formula, symmetry, system, measured, functional, remark, result
FeNi₂ZnN (iron nickel zinc nitride), P4/mmm, -, -, LDA (VWN), -, DOS near E_F (about ±0.2 eV) 0.950 states/eV per atom; spin polarization P close to the Fermi level -5.98 %; largest atomic spin magnetic moment 1.535 μB
Hf₄CN₃, Pmmm, -, -, DFT-HSE06, -, calculated bandgap 0.00 eV
Y2OsAgC, P4/mmm, -, -, optB88-vdW, -, lowest zone-center optical phonon frequency (negative if imaginary) 44.51 cm-1
Ga2Al3N5, Imm2, at 10 GPa, -, DFT-r2SCAN, -, lowest zone-center optical phonon frequency (negative if imaginary) 135.1 cm-1; average lattice thermal conductivity at room temperature 131.2 W/mK; average κ_L at room temperature (isotopically pure) 140.0 W/mK
BaSrCrTaO₆, F-43m, at 2 GPa, -, HSE12, not the ground state, volume 12.4 Å³/atom
Sr₃NF₃, P2₁/m, fixed Ba₃NF₃ cell, -, DFT-r2SCAN, -, calculated bandgap 1.62 eV
Al₃InS₄Se₂, Cm, -, -, DFT-HSE06, -, lowest zone-center optical phonon frequency (negative if imaginary) 55.41 cm-1
MgNi2Cu3, P6/mmm, -, -, PET-OMat-S (machine-learned potential), -, B_0 120 GPa
intermetallic MoRu₃, P6₃/mmc, -, -, MS-PBEl, doubtful: it includes the strain energy of another functional's geometry, E_f -0.06 eV atom⁻¹
In₂Ga₃P₄Sb, R3m, -, -, PET-MAD-S 1.6 (machine-learned potential), -, G_Hill 35.16 GPa; E_Hill 89.35 GPa; elastic modulus C11 115.0 GPa; elastic modulus C12 40.95 GPa; elastic modulus C13 34.98 GPa; elastic modulus C33 133.2 GPa
LaCN2Cl, P21/m, -, volume 15.92 Å³/atom (diffraction), DFT-PBEsol, -, volume 15.5 Å³/atom
hafnium monoboride (HfB), Cmcm, -, -, r²SCAN-L, -, DOS near E_F (about ±0.2 eV) 0.441 states/eV per atom; Fermi-surface average of v_F 4.875 10⁵ m/s
YMoN₃ (yttrium molybdenum nitride), Pmc2₁, -, -, DFT-PBEsol, -, B_0 152 GPa
intermetallic Nb₈CuAg₃, I4mm, -, -, PET-OMAD-S (machine-learned potential), -, G_Hill 37.20 GPa; E_Hill 103.2 GPa; maximum phonon frequency at Γ (simulation cell) 217.0 cm-1; mixing energy relative to Nb₂Cu and Nb₂Ag in the P4/nmm structure 11.98 meV per atom; polycrystalline Poisson's ratio ν (Hill average) 0.387; polycrystalline longitudinal sound velocity 4.672 km/s
intermetallic WAl₄, I4/m, -, -, DFT (LDA), -, volume 14.8 Å³/atom
palmierite-type strontium orthovanadate, -, -2.4% equibiaxial strain in (0001), -, DFT-r2SCAN, without LO-TO splitting, top zone-centre optical mode 906 cm-1